DFT results

Compound & Space group & Case & Method & Remark & Result & experiment \\
\hline
zinc-blende GaAs & F-43m & (110) surface, 12.2 Å film & HSE06@PBE & - & calculated minimum direct band gap 1.498 eV & bulk GaAs (F-43m): band gap 1.4 eV (300 K) \\
Ta4C3 & R3m & neutral Ta vacancy (site 4 of 4), 28-atom cell & PBEsol & - & electronic DOS in a window of about ±0.4 eV centered on the Fermi energy 0.387 states/eV per atom & - \\
VZr3Hf2N6 & #5 & Va_Zr^{×} (site 1 of 3), 36-site supercell, all Δμ = 0 relative to the elemental phases & PBEsol & - & E_f 3.12 eV & - \\
AuCo2Mn & #25 & - & PBE & - & electronic DOS in a window of about ±0.2 eV centered on the Fermi energy 0.930 states/eV per atom; ⟨vF⟩ 2.306 10⁵ m/s; spin polarization near the Fermi level -65.56 %; largest single-site spin moment (m_max) 3.456 μ_B & - \\
PdNiGe2 & Pmn21 & (100) surface, 3.5 Å film & PBEsol & - & surface energy per unit area 1.29 J/m2 & - \\
elpasolite AlLiK2F6 & #225 & - & SevenNet-0 (machine-learned potential) & - & bulk modulus B 50 GPa & - \\
SiSe2 & Ibam & neutral Si vacancy, 36-atom cell & BLYP+D3(BJ) & - & calculated widest band gap in the vicinity of the Fermi level 1.224 eV; calculated HOMO-LUMO energy gap ΔEHL 1.224 eV & undoped SiSe2 (phase not stated): band gap 2.4 eV \\
IrPt3Si4 & #8 & - & PET-OMat-S (machine-learned potential) & - & θD from elastic constants 347.1 K & - \\
Pb2K2Si2O7(10-10) surface & #147 & t_film = 5.0 Å & HSE06+D3(BJ) & - & ionization potential (IP) 5.59 eV & - \\
RuNi2Si6 & Immm & (110) surface, 12.7 Å film & PBE & - & surface energy per unit area 1.11 J/m2 & - \\
silica(0 1 0) surface & #33 & t_film = 10.7 Å & PBE+D3 & doubtful: it includes the strain energy of another functional's geometry & surface energy per unit area 1.88 J/m2 & SiO2 (amorphous): mean surface energy 0.26 J/m² (296 K, total surface energy (enthalpy), heat of solution) \\
Ga2CdLi & #10 & Ga_Cd^{×} (site 2 of 2), periodic cell with 24 atoms & PBEsol & - & mean outward relaxation of the nearest neighbours around the defect -0.028 Å; largest host-atom relaxation distance 0.063 Å & - \\
Ge5SiN8 & #82 & - & SevenNet-0 (machine-learned potential) & - & single-crystal elastic constant C44 135.0 GPa; VRH Poisson's ratio 0.279; calculated Vickers hardness (empirical relation) 14.63 GPa & - \\
GaInS3(11-20) surface & #161 & t_film = 12.9 Å & PBE & - & mean NN distance 2.328 Å; separation of the film's two opposite outermost atomic planes 13.15 Å; closest atom–atom distance 2.225 Å & - \\
NiPdSi2(0 0 1) surface & #11 & t_film = 17.5 Å & PBEsol & - & mean NN distance 2.312 Å; separation of the film's two opposite outermost atomic planes 16.34 Å; closest atom–atom distance 2.264 Å & - \\
cubic HgCsCl3 & - & - & PBEsol & doubtful & shear modulus (VRH average) 11.74 GPa; VRH-averaged elastic modulus E 31.62 GPa; single-crystal elastic constant C11 54.92 GPa; single-crystal elastic constant C12 24.19 GPa; single-crystal elastic constant C44 9.79 GPa; VRH Poisson's ratio 0.347 & - \\
B4N2AsP & #1 & - & rVV10 & - & electronic DOS in a window of about ±0.4 eV centered on the Fermi energy 0.126 states/eV per atom & - \\
NbTa5C6 & #12 & - & PBEsol & - & average volume per atom 11.0 A^3/atom & - \\
Ta3Ga2(1 0 0) surface & #127 & t_film = 10.2 Å & PET-OMAD-S (machine-learned potential) & - & surface energy per unit area 2.78 J/m2 & - \\
delafossite PdCoO2 & R-3m & (11-20) surface, 7.0 Å film & r2SCAN & - & E_vac − EF 4.53 eV & PdCoO2 (R-3m): work function 7.8 eV (single crystal, (0001) face, scanning tunnelling microscopy) \\
ZrGe3O8 & #71 & Bi_Ge (site 2 of 2), 1 in every 6 substituted & LAK & doubtful & net spin magnetization integrated over the cell 0.250 μ_B; largest single-site spin moment (m_max) 0.047 μ_B & - \\
wurtzite AlAs & P63mc & (10-10) surface, 10.4 Å film & HSE06@PBE & - & calculated minimum direct band gap 2.365 eV & bulk AlAs (F-43m): smallest direct gap 3.0 eV (298 K) \\
NbTi5(0 1 0) surface & #8 & t_film = 4.3 Å & MACE-MPA-0 (machine-learned potential) & - & surface energy per unit area 1.80 J/m2 & - \\
KBi2 & Fd-3m & Y substituting for K, 1 in 8 & PBEsol & - & length of lattice vector a 9.366 Å; doped-site bond distance d_avg, averaged over the 16 nearest neighbours 3.870 Å; volume change per atom -0.830 % & - \\